First-principles data

Compound; Symmetry; Functional; Remark; Result; experiment
In2AlSbAs2; Imm2; PET-MAD-S 1.6 (machine-learned potential); -; "G_Hill 25.82 GPa; VRH Young's modulus 66.83 GPa"; -
ordered Hf0.5Zr0.25Ti0.25Si; Pm; PET-OMAD-S (machine-learned potential); -; "G_Hill 89.78 GPa; VRH Young's modulus 222.9 GPa; Poisson's ratio (Hill) 0.241; aggregate compressional wave velocity VP 5.838 km/s; polycrystalline transverse sound velocity 3.409 km/s; Debye temperature derived from elastic moduli 443.5 K"; -
ordered Sc0.5Al0.5NO4; C2; SevenNet-l3i5 (machine-learned potential); -; "G_Hill 19.61 GPa; VRH Young's modulus 47.27 GPa"; -
FeNiSn2; P6/mmm; PET-OMat-S (machine-learned potential); -; "G_Hill 47.01 GPa; VRH Young's modulus 121.5 GPa; elastic stiffness c11 157.2 GPa; elastic stiffness c12 81.20 GPa; elastic stiffness c13 52.17 GPa; elastic stiffness c33 192.0 GPa"; -
InScN2; Cm; DFT-PBEsol; -; "G_Hill 44.47 GPa; VRH Young's modulus 120.5 GPa; Poisson's ratio (Hill) 0.355; aggregate compressional wave velocity VP 6.119 km/s; polycrystalline transverse sound velocity 2.899 km/s"; -
CdI2; R-3m; SevenNet-0+D3(BJ) (machine-learned potential); -; "G_Hill 7.27 GPa; VRH Young's modulus 19.24 GPa; elastic stiffness c11 37.27 GPa; elastic stiffness c12 16.67 GPa; elastic stiffness c13 9.59 GPa; elastic stiffness c33 23.33 GPa"; CdI2 (CdI2 type, P-3m1): shear modulus = 8.51 GPa (298 K, Hill average from single-crystal constants, Brillouin scattering)
GaAl2N3; P3m1; MACE-MPA-0 (machine-learned potential); -; "G_Hill 108.9 GPa; VRH Young's modulus 272.6 GPa; elastic stiffness c11 358.7 GPa; elastic stiffness c12 108.9 GPa; elastic stiffness c13 77.84 GPa; elastic stiffness c33 400.4 GPa"; -
Al2InN3; Immm; SevenNet-0+D3(BJ) (machine-learned potential); -; "G_Hill 123.2 GPa; VRH Young's modulus 305.8 GPa; Poisson's ratio (Hill) 0.241; aggregate compressional wave velocity VP 7.788 km/s; polycrystalline transverse sound velocity 4.548 km/s; Debye temperature derived from elastic moduli 701.8 K"; -
SnSiO4; P21; rigid-ion Morse (force field); doubtful: it relaxed to a cell whose proportions differ from the given one's by over 8%; "G_Hill 30.16 GPa; VRH Young's modulus 62.64 GPa; Poisson's ratio (Hill) 0.038; aggregate compressional wave velocity VP 3.954 km/s; polycrystalline transverse sound velocity 2.740 km/s; Debye temperature derived from elastic moduli 363.6 K"; -
ZrCo6Si6; P6/mmm; MACE-MPA-0 (machine-learned potential); -; "G_Hill 106.0 GPa; VRH Young's modulus 270.7 GPa; elastic stiffness c11 333.4 GPa; elastic stiffness c12 131.4 GPa; elastic stiffness c13 110.4 GPa; elastic stiffness c33 463.6 GPa"; -
δ-GaSe; P63mc; PBE+D3(BJ); -; "G_Hill 19.64 GPa; VRH Young's modulus 48.92 GPa; elastic stiffness c11 93.05 GPa; elastic stiffness c12 24.51 GPa; elastic stiffness c13 10.98 GPa"; -
ZnGeN2; R-3m; PET-OMat-S (machine-learned potential); -; "G_Hill 68.62 GPa; VRH Young's modulus 184.1 GPa; elastic stiffness c11 406.6 GPa; elastic stiffness c12 113.2 GPa; elastic stiffness c13 77.46 GPa; elastic stiffness c33 390.8 GPa"; -
zinc-blende GaSb; F-43m; DFT-PBE; -; "G_Hill 29.06 GPa; VRH Young's modulus 71.67 GPa; elastic stiffness c11 72.41 GPa; elastic stiffness c12 30.95 GPa; elastic stiffness c44 36.43 GPa; Poisson's ratio (Hill) 0.233"; shear modulus = 34.2 GPa (isotropic average of measured elastic constants), Young's modulus = 76 GPa (sphalerite), C11 = 88.4 GPa (at 298 K, from ultrasonic wave velocities), C12 = 40.4 GPa (ZnS type, single crystal, adiabatic), C44 = 42 GPa (single crystal), Poisson's ratio = 0.248 (isotropic average of measured elastic constants)
BC8 Si; -; DFT-PBEsol; doubtful; "G_Hill 66.09 GPa; VRH Young's modulus 160.1 GPa; elastic stiffness c11 184.0 GPa; elastic stiffness c12 46.59 GPa; elastic stiffness c44 64.41 GPa; Poisson's ratio (Hill) 0.211"; "Si (Fd-3m): shear modulus = 68.1 GPa (Voigt average of single-crystal constants), Young's modulus = 179 GPa (single crystal, 298 K, whisker); Si (diamond cubic, Fd-3m): Poisson's ratio = 0.28 (300 K, (100) orientation)"
CoCuAl2; P4/mmm; MACE-MPA-0 (machine-learned potential); -; "G_Hill 71.46 GPa; VRH Young's modulus 186.8 GPa; elastic stiffness c11 287.0 GPa; elastic stiffness c12 67.65 GPa; elastic stiffness c13 133.3 GPa; elastic stiffness c33 208.8 GPa"; -
ScYAl2O6; Fm-3m; MACE-MPA-0 (machine-learned potential); -; "G_Hill 125.2 GPa; VRH Young's modulus 311.4 GPa; elastic stiffness c11 375.7 GPa; elastic stiffness c12 115.7 GPa; elastic stiffness c44 122.2 GPa"; -